Simulation summary

When AgF2Li [R-3m] (-1% uniaxial strain along [1-100]) is calculated with DFT-PBE, the static dielectric constant κ is 8.5.
When V3Mn3B4 [Amm2] is calculated with DFT-PBE, the largest on-site spin moment is 1.760 μB.
When Cu5Sn2Te7 [C2] (-2% uniaxial strain along [001]) is calculated with DFT-PBEsol, the cell length a is 13.53 angstrom, the lattice parameter b is 6.076 angstrom, the length of lattice vector c is 9.331 angstrom, the volumetric mass density is 6.323 g/cm³, the average nearest-neighbor distance ⟨d_NN⟩ is 2.566 angstrom and the shortest Cu–neighbor distance in the first coordination shell is 2.524 angstrom. In the lab, Cu5Sn2Te7 (C2) shows a = 13.549, b = 6.052, c = 9.568 Å (on the paper's own axes).
When AsBrSn2 [Pmn2_1] is calculated with rev-vdW-DF2, the cell length a is 4.181 angstrom, the lattice parameter b is 11.52 angstrom, the volumetric mass density is 5.557 g/cm³, the average nearest-neighbor distance ⟨d_NN⟩ is 2.787 angstrom, the shortest Br–neighbor distance in the first coordination shell is 2.921 angstrom and the distance from Br to its farthest first-shell neighbor is 2.921 angstrom.
We ran DFT-PBEsol on Bi5Pb [P-62m] (at 1.5 GPa) and found that its cell length a is 6.050 angstrom, its length of lattice vector c is 5.558 angstrom, its volumetric mass density is 11.80 g/cm³, its average nearest-neighbor distance ⟨d_NN⟩ is 3.432 angstrom, its shortest Pb–neighbor distance in the first coordination shell is 3.441 angstrom and its distance from Pb to its farthest first-shell neighbor is 3.493 angstrom.
When N2SiZn [R3m] is calculated with DFT-PBE (remark: without LO-TO splitting), the ω_max(Γ) is 986 cm⁻¹.
We ran TPSS on HfO4Si [Imm2] and found that its ΔE_f is -3.11 eV per atom. Experiment gives HfO4Si (hafnon (zircon structure), I41/amd) a formation enthalpy of -2050.6 kJ/mol (298 K, drop solution calorimetry).
When LiO3Ta [P4/mbm] is calculated with SevenNet-0 (machine-learned potential), the relative energy vs. the R3c polymorph is 86.86 meV per atom.
We ran DFT (r2SCAN) on orthorhombic tridymite (O2Si) [C222_1] (+2% uniaxial strain along [010]) and found that its effective mass of electrons is 0.55 m_0. Experiment gives O2Si (amorphous) an electron mass of 0.5 m_e (film, tunnelling effective mass, thermally grown thin oxide, Fowler-Nordheim tunnelling).
We ran DFT-PBEsol on Ge2Te5V2 [P3m1] (remark: doubtful: it includes the strain energy of another functional's geometry) and found that its total energy with respect to the P-3m1 configuration with 29% unlike-atom pairs is -10.20 meV per atom.
We ran LAK on 2H-CSi [P6_3mc] (started as wurtzite) and found that its calculated E_gap is 3.15 eV. In the lab, it shows a band gap of 3.2 eV (2H).
We ran DFT (LDA) on Ti [P6/mmm] (-0.8% biaxial strain in the (11-20) plane) and found that its calculated E_gap is 0.00 eV. Measurements on unstrained Ti (P63/mmc) find a band gap of 0 eV (a metal, no gap).
We ran DFT (r2SCAN) on Ta3VSe10 [Amm2] (at 1 GPa) and found that its cell length a is 8.584 angstrom, its lattice parameter b is 8.625 angstrom, its length of lattice vector c is 11.75 angstrom, its volumetric mass density is 5.280 g/cm³, its average nearest-neighbor distance ⟨d_NN⟩ is 2.357 angstrom and its shortest Se–neighbor distance in the first coordination shell is 2.267 angstrom.
We ran SevenNet-l3i5 (machine-learned potential) on AlHfN3Zr [P3m1] and found that its lowest ω_opt(Γ) (< 0 if imaginary) is 126.4 cm⁻¹.
When InGaP2 [P3m1] is calculated with GW (G0W0 from PBE), the calculated minimum direct band gap is 1.383 eV. In experiments on Ga0.5In0.5P (alloy, F-43m), the band gap is 1.9 eV (298 K, direct, random alloy (disordered Ga/In)).
We ran PBE+D3(BJ) on CuSbSe2 [Immm] and found that its ΔE_f is 0.11 eV per atom. In the lab, CuSbSe2 (Pnma) shows a formation enthalpy of -98.4 kJ/mol (at 298 K, by electromotive force measurements).